DFT results

[PBE] TiWO₅ (Pm), at 2.5 gigapascals: harmonic mean of the directional hole effective masses = 1.863 m0
[CHGNet 0.3.0 (machine-learned potential)] NaCuSe (P4/nmm), +2% uniaxial strain along [110], other dimensions held: lowest ω_opt(Γ) (< 0 if imaginary) = -33.09 cm-1
[LDA] K₂PtC₂ (P3̄m1) (remark: doubtful): harmonic mean of the directional hole effective masses = 0.458 m0
[PBE] GaInAsN (R3m) (remark: doubtful): average electron speed at the Fermi level = 3.465 10⁵ m/s
[PBE] α-sodium aluminum hydride (remark: without LO-TO splitting): maximum zone-center phonon frequency (no LO-TO splitting) = 1754 cm-1; vs observed: highest zone-centre phonon 1762 cm⁻¹ (Raman)
[PBEsol] CaPbTi2O6 (Pmm2): atomic volume = 13 Å³ per atom
[PBE] magnesium sulfide (P6₃mc), at 4.5 gigapascals: atomic volume = 22 Å³ per atom; vs observed: MgS (Fm-3m) at ambient pressure: volume 17.61 Å³/atom (diffraction)
[PBE+U] SrCr4O7 (C2/c): atomic volume = 15 Å³ per atom